Computed values

At the optB86b-vdW level, NO2H4F5 in I-4 shows a net moment of 0.0 μB per atom. According to r²SCAN, BaSbO3 in Pm-3m has a density of 6.70 g/cm³, an energy above competing phases of 106 meV/atom, a cohesive energy of 4.78 eV/atom and a states at Fermi level of 0.14 per eV per atom. At the GGA-PBEsol level, In4Mg2K in P4/mmm shows a resistivity at 300 K of 13 μΩ cm. At the r²SCAN level, RaAu2 in P6/mmm shows a density of 11.42 g/cm³, an energy above competing phases of -82 meV/atom, a cohesive energy of 3.52 eV/atom and a states at Fermi level of 0.27 per eV per atom. At the GGA-PBEsol level, CdTa2Mg6C in P-3m1 shows a net moment of 0.0 μB per atom. According to PBEsol, at 300 K with vibrations, VAl3B4 in R-3m has a volume at 300 K with vibrations by PBEsol of 10.37 Å³ per atom. At the HSE06 level, AgI3 in C2 shows a calculated band gap of 1.5 eV. According to r²SCAN, LiIr2Ga in Fm-3m has an energy of formation of -0.3 eV per atom. At the r2SCAN+rVV10 level, SnInBr3 in R3c shows an energy of formation of -0.8 eV per atom. At the r²SCAN level, protoenstatite (magnesium metasilicate) shows an electronic permittivity of 2.68, a lowest optical vibration of 78 cm⁻¹, a highest vibration at Γ, with the longitudinal shift of 1158 cm⁻¹ and a polar coupling factor 1/ε∞ − 1/ε0 of 0.222. In experiments on MgSiO3 (Pbca), the electronic permittivity is 2.76 (along a, 60 K, polarised infrared reflectance). At the r²SCAN level, niobium pentoxide in C2 shows a static permittivity of 40. Experimentally, Nb2O5 (amorphous) has a static permittivity of 40. According to r²SCAN, MnMo2B4 in Immm has a density of 7.31 g/cm³, an energy above competing phases of 98 meV/atom, a cohesive energy of 5.99 eV/atom and a states at Fermi level of 0.36 per eV per atom.